hexagonal Hf4GaGeB2 [P-6m2]; GGA-PBEsol; V/N 16.9 Å3/atom
wolframite-type magnesium tungstate, -1.5% uniaxial deformation along [010]; TM; V/N 10.9 Å3/atom; vs measured: unstrained MgWO4 (P2/c): volume 10.98 Å³/atom (diffraction)
orthorhombic MnCo4Ga3 [Pmmm], +2.4% biaxial strain parallel to (100); PET-OMat-S (machine-learned potential); V/N 12.1 Å3/atom
Cu5Hg [Cmmm]; GGA-PBEsol; V/N 12.8 Å3/atom
C6H4S4 [P21/c], at 6 GPa; PET-MAD-S 1.6+D3(BJ) (machine-learned potential); V/N 10.6 Å3/atom; vs measured: C6H4S4 (P21/c) at ambient pressure: volume 13.96 Å³/atom (150 K, diffraction)
tetragonal TaRhAuZn [I-4m2]; GGA-PBEsol; V/N 15.1 Å3/atom
trigonal CuAl5 [P-3m1]; GGA-PBEsol; V/N 15.2 Å3/atom
tetragonal MgMn4S4Te [I-4m2]; GGA-PBEsol; V/N 22.7 Å3/atom